Simulation summary

formula, space group, case, theory, remark, result, lab value
RhFeNb6, No. 200, "Ag on the Rh site (Ag_Rh), 1/4 substitution", PBEsol, "doubtful: the average over energy may be far from the value at the Fermi level itself, and can even change the other way", density of electronic states g(E) within roughly 0.4 eV on either side of the Fermi level 0.900 states/eV per atom, -
Bi2Sr2Ba, No. 164, -, LMBJ, -, electron band mass 0.50 m_e, -
PtRh2, No. 139, "(100) face, 5.4-Å-thick slab", r2SCAN+SOC, -, work function φ 4.95 eV, -
Bi2Ni3Te2, No. 12, "(110) face, 11.3-Å-thick slab", r2SCAN+rVV10, -, calculated energy band gap 0.00 eV, -
PbBiO2Cl, P21/m, "Ge substituting for Bi, 1 in 8", HSE06, -, calculated maximum bandgap in the neighbourhood of the Fermi energy 2.034 eV; calculated E_LUMO − E_HOMO 2.034 eV; net spin magnetization integrated over the cell 1 μ_B; largest on-site spin moment 0.187 μ_B, "PbBiO2Cl (alloy, I4/mmm): band gap = 2.4 eV (absorption edge in diffuse reflectance at ambient pressure)"
Pt4Sr2Si3, No. 5, "neutral antisite Sr on the Pt sublattice (Sr_Pt) (4-fold site), supercell size: 36 atoms", SCAN+rVV10, "doubtful: the cells may differ in a second way, such as a distortion that only some of them made, so their differences needn't come from the stated change", density of electronic states g(E) within roughly 0.4 eV on either side of the Fermi level 0.428 states/eV per atom, -
L12 Ni3Ge, No. 221, "Ga on the Ge site (Ga_Ge), Ga doping level: 25%", revTPSS, -, density of electronic states g(E) within roughly 0.4 eV on either side of the Fermi level 0.815 states/eV per atom, -
Pd2Pt2Sr2P3, No. 119, "(100) face, 6.3-Å-thick slab", HSE06, -, density of electronic states g(E) within roughly 0.2 eV on either side of the Fermi level 0.398 states/eV per atom, -
Th2Ge, No. 140, "(101) face, 9.3-Å-thick slab", r2SCAN+rVV10, -, surface formation energy 1.55 J m-2, -
ordered Hf0.5Zr0.5TiSnS6, No. 1, -, PET-OMat-S+D3(BJ) (machine-learned potential), -, volume per atom 21.0 Å³/atom, -
Mn2YbGe2, No. 139, "(100) face, 5.8-Å-thick slab", HSE06, -, calculated energy band gap 0.00 eV, -
α-MoNiO4, -, "Mg on the Mo site (Mg_Mo) (site 1 of 2), 1/4 substitution", HSE06, doubtful, calculated maximum bandgap in the neighbourhood of the Fermi energy 0.882 eV, "undoped MoNiO4 (C2/m): optical gap = 2.81 eV (powder, UV-Vis diffuse reflectance)"
ordered NiGe0.5Si0.5, No. 11, "(001) face, 11.3-Å-thick slab", r2SCAN, -, density of electronic states g(E) within roughly 0.2 eV on either side of the Fermi level 0.393 states/eV per atom, -
beta-MoB2, R-3m, "S substituting for B (site 2 of 2), 1 in 16", r2SCAN, -, substitution energy E_sub 6.03 eV, -
Sn4AsSeS2, No. 10, "I on the S site (I_S) (site 1 of 2), 1/8 substitution", r2SCAN, -, substitution energy E_sub 0.62 eV, -
Sn3TiS6Se2, No. 156, "neutral missing Se atom (v_Se) (site 1 of 2), 36 atoms per supercell, pure elements as reference", r2SCAN+D3(BJ), -, formation enthalpy 1.53 eV, -